Computed values

The (001) face of YbBr2 (Pnnm, #58) (film thickness 10.6 Å) was studied in sX-LDA (remark: 4f levels left out), where its computed VBM–CBM gap equals 4.90 eV.

Within r²SCAN+SOC, Ta5B2Ge (Fmmm, #69) is found to have a density of electronic states g(E) within roughly 0.4 eV on either side of the Fermi level of 0.315 states/eV per atom.

The (110) face of Mg3Pd2In (P4/mmm, #123) (film thickness 4.4 Å) was studied in DFT-r2SCAN, where its average nearest-neighbor distance ⟨d_NN⟩ equals 2.731 angstrom, its slab thickness d between the centres of the outermost atoms equals 2.548 angstrom and its shortest nearest-neighbor distance equals 2.647 angstrom.

A slab model of the (311) surface of Li2O (thickness of about 14 Å, with substitution of the outermost Li by Na) was studied in DFT-r2SCAN, where its CBM depth below vacuum equals 1.09 eV.

Within DFT-r2SCAN, Ba3ZnHgP4 (Cm) is found to have a ΔE_mix vs. C2/m Ba3Zn2P4 and C2/m Ba3Hg2P4 of 11.84 meV per atom.

Within DFT-PBEsol, YPdAs (Pnma, #62) is found to have a Hill shear modulus of 61.20 GPa, an isotropic Young's modulus in the Voigt–Reuss–Hill (VRH) scheme of 157.3 GPa, a Hill-averaged Poisson ratio of 0.285, a speed of sound (longitudinal, polycrystalline) of 5.028 km/s, a transverse elastic wave velocity in the polycrystal of 2.758 km/s and an elastic-constant Debye temperature T_D of 345.6 K.

Within DFT-PBEsol, AgInGeO4 (I-4) is found to have a Hill shear modulus of 11.99 GPa, an isotropic Young's modulus in the Voigt–Reuss–Hill (VRH) scheme of 33.79 GPa, an elastic constant C11 of 92.14 GPa, an elastic constant C12 of 68.20 GPa and an elastic constant C13 of 58.62 GPa.

Ba6Sr5CaMg4 (C2/m, #12) was studied in PET-MAD-S 1.6 (machine-learned potential), where its incompressibility equals 11 GPa.

Within B3LYP, YScTa2O8 (P2) is found to have a computed VBM–CBM gap of 6.08 eV.

A manganese atom occupying an iron lattice site (Mn_{Fe}) in FeNi6Ge (P4/mmm, #123) (1 out of 4) was studied in PET-OMat-S (machine-learned potential), where its substitution energy E_sub equals -0.22 eV.

A neutral native bismuth interstitial (Bi_{i}) in LiSrBi (Pnma, #62) (24-atom supercell, elemental reference states) was studied in TPSS (remark: doubtful: it includes the strain energy of another functional's geometry), where its formation energy equals 2.46 eV.

Experiment gives undoped BiSCl (Pnma) a band gap of 1.89 eV (experimental value quoted from Springer Materials). Within evGW@r²SCAN, Mg substituting for Bi in demicheleite-(Cl) (BiSCl) (Pnma) (25% Mg) is found to have a computed largest E_g near the Fermi energy of 1.424 eV and a computed energy of the lowest unoccupied state relative to the highest occupied state of 1.073 eV.

Co5Pd3 (P3m1) was studied in DFT-PBEsol, where its a equals 2.607 angstrom, its lattice parameter c equals 16.57 angstrom, its theoretical density equals 10.45 g cm⁻³, its average nearest-neighbor distance ⟨d_NN⟩ equals 2.481 angstrom and its shortest nearest-neighbor distance equals 2.391 angstrom.

Within MEAM (force field), Pt5Ni (Cmmm, #65) is found to have an atomic volume of 14.4 Å³ per atom.

TiBiSe2 (P-6m2, #187) was studied in SevenNet-l3i5 (machine-learned potential), where its atomic volume equals 24.4 Å³ per atom.

Within HSEsol, a phosphorus atom occupying a selenium lattice site (P_{Se}) in a sheet of Nb2WS4Se2 (1 out of 8) (remark: doubtful) is found to have a work function φ of 6.20 eV.

Within r²SCAN+SOC, the (010) surface of Y6Sb5Se (C2/m) (12.8 Å film) (remark: doubtful: it includes the strain energy of another functional's geometry) is found to have an E_surf of 1.16 J m⁻².

Within r²SCAN+rVV10, a free-standing 2D crystal of BaPb2C2O6F2 (R-3m, #166) (2L) is found to have a CBM depth below vacuum of 1.02 eV.

The (0001) face of Fe2Co3 (R-3m, #166) (film thickness 12.1 Å) was studied in DFT-PBEsol, where its E_surf equals 2.98 J m⁻².

The (100) face of LaAuZn2Ge (I4mm, #107) (film thickness 4.2 Å) was studied in r²SCAN+SOC, where its E_surf equals 1.22 J m⁻².

MgTi4InN2 (P-6m2, #187) was studied in DFT-PBEsol, where its computed VBM–CBM gap equals 0.00 eV.

Within DFT-PBEsol, Ir2Co3 (I4/mmm, #139) (remark: without LO-TO splitting) is found to have a highest-frequency Γ mode without LO–TO splitting of 265 cm-1.

Within DFT-r2SCAN, a neutral Ge vacancy in CaCoPdGe2 (I-4m2) (25-atom cell) is found to have a density of electronic states g(E) within roughly 0.4 eV on either side of the Fermi level of 0.504 states/eV per atom, a degree of spin polarisation around E_F of -6.01 %, a net spin magnetic moment per cell of 6.126 μB and a maximum local spin moment of 1.628 μB.

An antimony atom occupying a selenium lattice site (Sb_{Se}) in Ag2InGaSe2Te2 (C2, #5) (1 out of 8) was studied in PET-OMat-S (machine-learned potential), where its substitution energy E_sub equals 1.27 eV.